DFT results

1. Nb2Mo3Co3 [Amm2]: DFT (PBE) unit-cell parameter a 4.386 Å, unit cell dimension b 5.205 Å, unit cell dimension c 10.16 Å, ρ_calc 9.310 g/cm³, average nearest-neighbor distance 2.582 Å
2. Cs2Sn2Cl3Br3 [Pmmm]: PW91 theoretical band gap 0.57 eV; vs experiment: CsSnCl1.5Br1.5 (alloy, Pm-3m): band gap = 2.26 eV (diffuse reflectance)
3. cadmium metastannate [R32]: DFT (PBE) (remark: doubtful) hole effective mass (harmonic mean over directions) 1.682 m0
4. CrTi3MoN5 [I4mm]: PET-OMat-S (machine-learned potential) (remark: not the ground state) frequency of the lowest Γ-point optical mode (negative values denote imaginary frequencies) 68.35 cm^-1
5. NaKNb2O6 [R3]: SevenNet-l3i5 (machine-learned potential) VRH shear modulus G 22.16 GPa, Young's modulus (Voigt–Reuss–Hill average) 62.16 GPa, C11 185.4 GPa, C12 76.90 GPa, C13 62.19 GPa, C33 182.8 GPa; vs experiment: K0.5Na0.5NbO3 (alloy, Amm2): Young's modulus = 102 GPa (298 K, poled ceramic, constant field); NaKNb2O6 (alloy, Amm2): shear modulus = 45.47 GPa (98% dense, resonant ultrasound spectroscopy)
6. VCr2AlO6 [R3], (0001) plane strained biaxially by +1%: DFT (PBE) (remark: not the ground state) unit-cell parameter a 5.034 Å, unit cell dimension c 13.44 Å, ρ_calc 4.692 g/cm³, average nearest-neighbor distance 1.951 Å, minimum first-shell coordination distance d_min of Cr 1.984 Å, longest center-to-vertex distance in the Cr coordination polyhedron 2.053 Å
7. Sn3GeS4 [Cm]: DFT-LDA mean atomic volume 22.6 A^3/atom
8. tetragonal Nb5Ge3, (001) plane strained biaxially by -2%: MACE-MPA-0 (machine-learned potential) mean atomic volume 16.5 A^3/atom
9. wurtzite aluminum arsenide, (0001) plane strained biaxially by +3%: SevenNet-0 (machine-learned potential) mean atomic volume 24.6 A^3/atom; vs experiment: unstrained AlAs (F-43m): volume = 22.67 Å³/atom (diffraction)
10. Mo2SSe2Te [P3m1], +0.8% biaxial strain in the (0001) plane: PBE+D3(BJ) frequency of the lowest Γ-point optical mode (negative values denote imaginary frequencies) 31.52 cm^-1
11. wurtzite AlN [P63mc], +1% biaxial strain in the (0001) plane: DFT (PBE) theoretical band gap 3.81 eV; vs experiment: unstrained AlN (P63mc): band gap = 6.28 eV
12. LiPb2ReO6 [Fm-3m]: DFT (PBEsol) hole effective mass (harmonic mean over directions) 0.447 m0, VRH shear modulus G 41.47 GPa, Young's modulus (Voigt–Reuss–Hill average) 110.2 GPa, C11 143.6 GPa, C12 88.72 GPa
13. CoNiSi [F-43m]: WC magnetization M 0.38 μB per atom
14. germanium nitride [I-43d]: GLLB-SC theoretical band gap 3.26 eV
15. wurtzite zinc sulfide [P63mc]: Stillinger-Weber (force field) mean atomic volume 19.7 A^3/atom; vs experiment: volume = 19.81 Å³/atom (diffraction)
16. In2GaAlO6 [R3], +1% uniaxial strain parallel to [0001]: DFT (PBE) theoretical lowest direct band-gap energy E_dir 1.943 eV
17. galena (lead sulfide) [Fm-3m], at a pressure of 4 GPa: DFT (PBEsol) mean atomic volume 24.2 A^3/atom; vs experiment: PbS (Fm-3m) at ambient pressure: volume = 26.06 Å³/atom (250 K, diffraction)
18. TaAl2 [Cmmm]: DFT (PBE) DOS near E_F (about ±0.2 eV) 0.457 states/eV per atom
19. Ti3PtSi4 [Pm], -2% uniaxial strain parallel to [001]: DFT (PBEsol) longest center-to-vertex distance in the Ti coordination polyhedron 2.725 Å
20. AlGaMgS4, 2D slab: DFT (PBE) formation energy -0.87 eV atom⁻¹
21. CuAu-ordered InGaP2: GW (G0W0@PBE) theoretical band gap 1.69 eV; vs experiment: Ga0.5In0.5P (alloy, F-43m): band gap = 1.98 eV
22. Na2VF6 [P-3m1]: DFT (PBE) spin polarisation in the vicinity of the Fermi level 100 %, maximum spin magnetic moment on a single atom 1.077 μB
23. BNO4 [P21], at a pressure of 15 GPa: PBEsol+D3(BJ) mean atomic volume 7.5 A^3/atom
24. Mg5ZnSe6 [Cmmm]: DFT (PBEsol) mean atomic volume 19.9 A^3/atom
25. In2Ga2SeTe3 [Fmm2]: PET-OMAD-S (machine-learned potential) (remark: without LO-TO splitting) highest optical phonon frequency at Γ 234 cm^-1
26. Ga2O3 [Ia-3]: GFN1-xTB (tight binding) mean atomic volume 10.8 A^3/atom; vs experiment: Ga2O3 (C2/m): volume = 10.44 Å³/atom (273 K, diffraction)
27. Ti4AlN5 [R-3m]: MACE-MPA-0 (machine-learned potential) bulk modulus B 238 GPa
28. La4Mn3NiSi4 [Pmm2]: PW91 DOS near E_F (about ±0.4 eV) 0.896 states/eV per atom, spin polarisation in the vicinity of the Fermi level -35.35 %, maximum spin magnetic moment on a single atom 1.698 μB
29. SnWS4, 2D slab: DFT (PBEsol) DOS near E_F (about ±0.2 eV) 0.285 states/eV per atom
30. CoMn [P-3m1]: DFT (PBEsol) mean atomic volume 10.2 A^3/atom
31. Si4GeSn3 [Cm], -1.2% biaxial strain in the (001) plane: DFT (PBE) mean atomic volume 25.8 A^3/atom
32. Hg3Zn5Se8 [P3m1], same cell size and shape as Hg3Zn5S8: DFT (PBE) theoretical lowest direct band-gap energy E_dir 0.187 eV